CaZnCdWO6 (R3); GGA-PBEsol; effective mass of electrons: 1.48 m_e
CrFCl2 (Immm), +2% biaxial strain in the (001) plane; r2SCAN+rVV10+SOC; net spin moment: 0.75 μB/atom
MgTa$_{2}$O$_{6}$ (P4$_{2}$/mnm, No. 136), +1.5% uniaxial strain parallel to [110]; r2SCAN+SOC; theoretical VBM–CBM gap: 3.36 eV; vs expt.: MgTa2O6 (P42/mnm): optical gap 4.28 eV (at an unstated temperature, from the absorption edge in transmission, on a single crystal)
C$_{8}$H$_{4}$Cr$_{2}$Se$_{8}$P$_{2}$ (Cmce, No. 64); r²SCAN; harmonic average of the effective mass of holes over crystal directions: 0.820 m_e